Computed values

## YRu2GeSi [I4mm], (001)-plane biaxial strain: +1%
DFT-HSE06 results
calculated bandgap: 0.00 eV

## SrHgSn [P6_3mc], under uniaxial strain of +2% in the [0001] direction
PET-MAD-S 1.6 (machine-learned potential) results
frequency of the lowest Γ-point optical mode (negative values denote imaginary frequencies): 47.62 1/cm

## cubic Hf3N4 [I-43d], under uniaxial strain of +3% in the [110] direction, other dimensions fixed
GW (G₀W₀@r2SCAN) results
calculated bandgap: 1.62 eV
observed: unstrained Hf3N4 (I-43d): band gap 2.05 eV (soft X-ray absorption and emission spectroscopy)

## YTiSi [P4/nmm]
DFT-PBEsol results
V/N: 20.0 Å³/atom

## Cs2V2Br5Cl [Amm2]
HISS results
remark: not the ground state
maximum spin magnetic moment on a single atom: 2.668 Bohr magnetons

## SnSi7 [Amm2], under uniaxial strain of +2.25% in the [001] direction, other dimensions fixed
DFT-PBEsol results
ΔE vs. the undeformed cell: 4.574 meV/atom
σ (uniaxial, tension positive): 2.995 GPa

## In4AlN2As3 [R3m]
DFT-HSE06 results
formation enthalpy: -0.09 eV per atom

## MgCd2HgS4 [I-42m]
DFT-PBEsol results
harmonic average of the effective mass of holes over crystal directions: 0.399 m0
G_Hill: 17.17 GPa
VRH Young's modulus: 47.02 GPa
elastic stiffness c11: 71.99 GPa
elastic stiffness c12: 53.31 GPa

## Cu2CdSnTe4 [I-42m], +2.25% uniaxial strain along [100], other dimensions held
DFT-r2SCAN results
ΔE vs. the undeformed cell: 3.058 meV/atom
σ (uniaxial, tension positive): 1.422 GPa

## calcite-type GaBO3 [R-3c]
DFT-PBEsol results
remark: without LO-TO splitting
highest phonon wavenumber at q = 0 (without LO–TO splitting): 1232 1/cm

## ScAlN2 [R3m], lattice parameters set to GaAlN2 values
DFT-PBEsol results
calculated bandgap: 2.61 eV

## HfTaC2 [R-3m]
DFT-PBEsol results
resistivity–mean free path product in the basal plane: 10.38 10⁻¹⁶ Ω m²
ρ0 × λ (∥ c): 9.708 10⁻¹⁶ Ω m²

## MgIr2Ga [P4/mmm], +1.5% biaxial strain in the (100) plane, other dimensions held
DFT-r2SCAN results
avg. NN distance rNN: 2.646 Å
d_min(Mg–first shell): 2.646 Å
distance from Mg to its farthest first-shell neighbor: 2.672 Å

## Hg2Be4S3Se3 [P3m1]
DFT-HSE06 results
calculated bandgap: 2.02 eV

## zincblende InN, under uniaxial strain of +2% in the [110] direction, other dimensions fixed
PET-MAD-S 1.6 (machine-learned potential) results
ΔE vs. the undeformed cell: 4.220 meV/atom
σ (uniaxial, tension positive): 4.362 GPa

## Fr2Li2Hg2Te3Se [C2]
DFT-r2SCAN results
remark: doubtful
average ε∞: 6.476
mean long-wavelength refractive index: 2.545

## CaYAu2Li2 [Cm]
DFT-PBEsol results
electronic density of states near the Fermi level (within about 0.4 eV): 0.613 states/eV per atom
maximum zone-centre vibrational frequency of the computational cell: 393.9 1/cm
enthalpy of mixing ΔH_mix from the Imm2 end members CaAuLi and YAuLi: -4.749 meV/atom

## SrGa2Ge2 [P-3m1]
WC results
V/N: 23.1 Å³/atom

## In3Al2P2Bi3 [R3m], lattice parameters set to In3Al2P2Sb3 values
DFT-PBEsol results
remark: without LO-TO splitting
highest phonon wavenumber at q = 0 (without LO–TO splitting): 324 1/cm

## Cd3Mg2Te5 [R3m]
DFT-HSE06 results
calculated Eg (direct): 1.935 eV
observed: Cd0.6Mg0.4Te (alloy, F-43m): band gap 2.35 eV (film, 5 K)

## CdAs2 [I4_122], under uniaxial strain of -1.6% in the [001] direction
DFT-HSE06 results
calculated Eg (direct): 1.567 eV
ΔE vs. the undeformed cell: 1.341 meV/atom
σ (uniaxial, tension positive): -1.071 GPa

## NaCu2AsTe4 [I-42m]
HSE03 results
calculated bandgap: 0.81 eV

## delafossite LaCuO2 [R-3m], +3% uniaxial strain along [11-20], other dimensions held
MACE-MPA-0 (machine-learned potential) results
frequency of the lowest Γ-point optical mode (negative values denote imaginary frequencies): 102.6 1/cm

## GaAl4N2P3 [I-4m2]
DFT-r2SCAN results
calculated Eg (direct): 0.229 eV